First-principles data

According to r²SCAN, Ti<sub>3</sub>O<sub>4</sub> (Fd-3m) has a maximum magnetic moment on an individual atom of 0.80 Bohr magnetons, a magnetisation μ<sub>0M</sub> of 0.00 T, an absolute spin polarisation at the Fermi level of 0.0 % and an energy advantage of parallel spin alignment over the best alternative arrangement of -62 meV per magnetic atom.
According to r²SCAN, RbAuO<sub>2</sub> (Cmcm) has a formation enthalpy of -0.89 eV/atom.
At the r²SCAN level, Si<sub>2</sub>O<sub>3</sub>(OH)<sub>2</sub>·2H<sub>2</sub>O (Cc) shows a clamped-ion permittivity ε<sub>∞</sub> computed with the r2SCAN functional of 1.98.
At the r²SCAN level, RbAu<sub>4</sub>In<sub>6</sub> (P-6m2) shows a density ρ of 9.99 g cm⁻³, an energy above the convex hull of competing phases of 3 meV atom⁻¹, an E<sub>coh</sub> of 2.95 eV/atom and a N(E<sub>F</sub>) of 0.32 per eV per atom.
At the HSE06 level, Sr<sub>2</sub>Ge<sub>3</sub>O<sub>8</sub> (C2/m) shows a magnetization M of 0.00 Bohr magnetons per atom.
At the r²SCAN level, Li<sub>2</sub>Ti<sub>6</sub>O<sub>13</sub> (lithium hexatitanate) (C2/m) shows a formation enthalpy of -3.17 eV/atom.
At the r²SCAN level, Ni<sub>5</sub>PdSbTe<sub>2</sub> (I4mm) shows a density ρ of 8.87 g cm⁻³, an E<sub>coh</sub> of 4.01 eV/atom and a N(E<sub>F</sub>) of 0.50 per eV per atom.
At the DD-r²SCANH with spin-orbit coupling level, Li<sub>5</sub>CuO<sub>4</sub> (C2/m) shows a difference between the lowest direct and fundamental band gaps (E<sub>dir</sub> − E<sub>g</sub>) in DD-r2SCANH of 0.46 eV.
According to r²SCAN+U, CsCrWCl<sub>6</sub> (C2) has a calculated E<sub>g</sub>^dir of 1.77 eV.
According to r²SCAN, LaPt<sub>2</sub>Tl (P6<sub>3</sub>/mmc) has a formation enthalpy of -0.81 eV/atom.
According to PBE, Sc<sub>4</sub>ZrSi<sub>5</sub> (Cmcm) has a density ρ of 3.78 g cm⁻³, an energy above the convex hull of competing phases of 7 meV atom⁻¹, an E<sub>coh</sub> of 5.40 eV/atom and a N(E<sub>F</sub>) of 0.51 per eV per atom.
At the r²SCAN level, Cu2CoO3 (Pmmn) shows an average volume per atom of 10.1 A^3/atom. As measured, it has a volume of 9.98 Å³/atom (diffraction).
At the r²SCAN+rVV10 level, Rb<sub>2</sub>K<sub>2</sub>BaAs<sub>2</sub> (Pnma) shows a density ρ of 3.07 g cm⁻³, an energy above the convex hull of competing phases of 41 meV atom⁻¹, an E<sub>coh</sub> of 2.34 eV/atom and a N(E<sub>F</sub>) of 0.06 per eV per atom.
At the r²SCANh level, CoF3 (Ibam) shows a calculated E<sub>g</sub>^dir of 2.88 eV and a density ρ of 3.66 g cm⁻³. Experimentally, CoF3 (phase not stated) has a density of 3.88 g/cm³ (hexagonal crystals).
According to r²SCAN, CsRbAgAu (F-43m) has an average volume per atom of 38.8 A^3/atom.
According to r²SCAN, Hg<sub>4</sub>Bi<sub>5</sub> (R-3m) has a density ρ of 11.67 g cm⁻³, an energy above the convex hull of competing phases of 107 meV atom⁻¹, an E<sub>coh</sub> of 1.37 eV/atom and a N(E<sub>F</sub>) of 0.44 per eV per atom.